DFT results

HSE06 run on monoclinic V3O7 (C2/c, No. 15) finished: largest absolute integrated magnetization in any V atomic sphere = 0.71 Bohr magnetons, largest absolute integrated magnetization in any O atomic sphere = 0.11 Bohr magnetons
HSE06 run on monoclinic Na4O2F5 (C2/m, No. 12) finished: largest absolute integrated magnetization in any O atomic sphere = 0.28 Bohr magnetons
HSE06 run on orthorhombic Ba2K3F8 (Cmmm, No. 65) finished: largest absolute integrated magnetization in any F atomic sphere = 0.27 Bohr magnetons
HSE06 run on Li2Ac3OsO9 (P-3m1) finished: largest absolute integrated magnetization in any Os atomic sphere = 0.44 Bohr magnetons
HSE06 run on monoclinic W2FeLiO8 (C2/c, No. 15) finished: largest absolute integrated magnetization in any Fe atomic sphere = 4.04 Bohr magnetons, largest absolute integrated magnetization in any O atomic sphere = 0.10 Bohr magnetons; vs expt.: ordered moment = 4.2 μB (monoclinic wolframite-type double tungstate, for Fe, 5 K, neutron powder diffraction)
HSE06 run on orthorhombic W2VNbS8 (Pmm2, No. 25) finished: largest absolute integrated magnetization in any V atomic sphere = 0.91 Bohr magnetons, largest absolute integrated magnetization in any W atomic sphere = 0.23 Bohr magnetons, largest absolute integrated magnetization in any Nb atomic sphere = 0.23 Bohr magnetons
HSE06 run on rhombohedral VSiF6 (R-3, No. 148) finished: largest absolute integrated magnetization in any V atomic sphere = 2.32 Bohr magnetons
HSE06 run on TlCrGeCl6 (P312) finished: largest absolute integrated magnetization in any Cr atomic sphere = 2.76 Bohr magnetons
HSE06 run on FeV(P2O7)2 (P1) finished: largest absolute integrated magnetization in any Fe atomic sphere = 4.12 Bohr magnetons
HSE06 run on BaCoP2O7 (P21/c) finished: largest absolute integrated magnetization in any Co atomic sphere = 2.61 Bohr magnetons
HSE06 run on Ac3Cu2AlO9 (P-3m1) finished: largest absolute integrated magnetization in any Cu atomic sphere = 1.03 Bohr magnetons, largest absolute integrated magnetization in any O atomic sphere = 0.11 Bohr magnetons
HSE06 run on triclinic CuCeLi2Cl8 (P-1, No. 2) finished: largest absolute integrated magnetization in any Cu atomic sphere = 0.67 Bohr magnetons